BaSrTi2O6 in R3m, +2% biaxial strain in the (0001) plane by PBE => computed minimum direct energy gap 2.292 eV; vs lab value: BaSrTi2O6 (alloy, Pm-3m): smallest direct gap = 3.96 eV (film, optical transmittance)
orthorhombic B₃N₂P in #44, +1.6% strain along [100], no Poisson relaxation by GFN1-xTB (tight binding) => effective mass of electrons 0.66 mₑ
cubic PdBe₅ in #216, (110) in-plane biaxial strain of +0.5% by PBEsol => electronic DOS in a window of about ±0.2 eV centered on the Fermi energy 0.147 states/eV per atom
Sr2RuNbO6 in I4/m, -0.8% biaxial strain in the (001) plane by r²SCAN => electronic DOS in a window of about ±0.2 eV centered on the Fermi energy 0.273 states/eV per atom, spin polarisation near the Fermi level -99.65 %, largest single-site spin moment (m_max) 0.802 μ_B, strain energy per atom 1.659 meV per atom, average of the two in-plane principal stresses (tension taken as positive) -2.620 GPa
Mo in Im-3m, +1.5% biaxial strain in the (001) plane, other dimensions held by PET-OMat-S (machine-learned potential) => strain energy per atom 12.43 meV per atom, average of the two in-plane principal stresses (tension taken as positive) 8.114 GPa
cubic AgBa₂O₆I in #225, under 6 GPa by PBEsol => volume per atom 14.2 A^3/atom
trigonal In₃PSb₂ in #156 by PBEsol => electronic DOS in a window of about ±0.2 eV centered on the Fermi energy 0.056 states/eV per atom
ordered AlSe₀.₅S₀.₅, freestanding sheet, using the Ga₂SeS cell parameters by PBE0@PBE => computed minimum direct energy gap 4.103 eV
BiPbAsI2 in P-6m2 by optB88-vdW => ΔEf -0.31 eV per atom
cubic AuNi₇ in #225 by AM05 (remark: doubtful: it includes the strain energy of another functional's geometry) => ΔEf 0.08 eV per atom
tetragonal Pd₂Co₂Fe in #139 by MACE-MPA-0 (machine-learned potential) => volume per atom 13.2 A^3/atom
orthorhombic SnSi₂O₆ in #21, under 2 GPa by PBEsol => volume per atom 15.9 A^3/atom
tetragonal Ni₃Pd₃FeMn in #99 by MACE-MPA-0 (machine-learned potential) => Voigt–Reuss–Hill shear modulus 74.55 GPa, isotropic Young's modulus in the Voigt–Reuss–Hill (VRH) scheme 195.0 GPa, elastic stiffness c11 232.0 GPa, elastic stiffness c12 126.6 GPa, elastic stiffness c13 144.5 GPa, elastic stiffness c33 225.4 GPa
rhombohedral TaSi₅C₆ in #146 by PET-OMAD-S (machine-learned potential) (remark: without LO-TO splitting) => top zone-centre optical mode 802 cm-1
monoclinic PdTiNb₂Si₄ in #6 by PBEsol => ΔEf -0.54 eV per atom
cubic NiVP in #216 by PBEsol => volume per atom 13.0 A^3/atom
AgAl5Se8 in F-43m, -4.5% biaxial strain in the (001) plane by PBE => effective mass of electrons 0.16 mₑ
W2SSe3 in P-6m2, P-6m2 order with 15% unlike pairs by PBE+D3(BJ) => energy relative to the P3̄m1 ordering with 20% unlike pairs 1.344 meV per atom
Li2MnS2O8 in P21/c by PBE+U => volume per atom 12.6 A^3/atom; vs lab value: volume = 12.13 Å³/atom (298 K, diffraction)
tetragonal NbBa₂BiO₆ in #123 by MACE-MPA-0 (machine-learned potential) => Voigt–Reuss–Hill shear modulus 49.60 GPa, isotropic Young's modulus in the Voigt–Reuss–Hill (VRH) scheme 128.7 GPa, elastic stiffness c11 215.6 GPa, elastic stiffness c12 53.24 GPa, elastic stiffness c13 51.00 GPa, elastic stiffness c33 210.0 GPa
InGaSSe in P3m1, +3% biaxial strain in the (0001) plane by HSE06@PBE (remark: doubtful: a single step from semilocal orbitals may not be sound here) => computed band gap 0.74 eV
cubic SnAlPbLaO₆ in #216 by MACE-MPA-0 (machine-learned potential) => volume per atom 12.5 A^3/atom
tetragonal PbMgS₂ in #123 by r²SCAN => volume per atom 22.8 A^3/atom
orthorhombic TiTaGe₂ in #59, using the HfTiGe₂ cell parameters by SCAN => electronic DOS in a window of about ±0.4 eV centered on the Fermi energy 0.467 states/eV per atom
cubic Rb₄GeS₄ in #215, (001)-plane biaxial strain: -4.5%, cell clamped out of plane by PBEsol (remark: doubtful) => hole effective mass (harmonic mean over directions) 4.517 mₑ
monoclinic Mo₃VS₆Se₂ in #6 by PBE+D3(BJ) (remark: doubtful) => electronic DOS in a window of about ±0.4 eV centered on the Fermi energy 0.258 states/eV per atom
layered NbLiO₂ by PBEsol (remark: doubtful) => effective mass of electrons 1.69 mₑ
hexagonal Tl₃I₂Br in #187 by LDA => volume per atom 37.3 A^3/atom
L12 Al₃Hf in #221 by r²SCAN => electronic DOS in a window of about ±0.2 eV centered on the Fermi energy 0.423 states/eV per atom, Voigt–Reuss–Hill shear modulus 73.04 GPa, isotropic Young's modulus in the Voigt–Reuss–Hill (VRH) scheme 180.9 GPa, elastic stiffness c11 197.0 GPa, elastic stiffness c12 74.25 GPa, elastic stiffness c44 82.02 GPa
trigonal AlGaInSb₃ in #156 by PBEsol+D3 => volume per atom 30.2 A^3/atom
monoclinic Ni₃Co₄Fe₇ in #6 by TPSS => magnetization M 1.87 Bohr magnetons per atom
tetragonal Zr₂PbCaO₆ in #121 by PBEsol (remark: doubtful) => effective mass of electrons 0.50 mₑ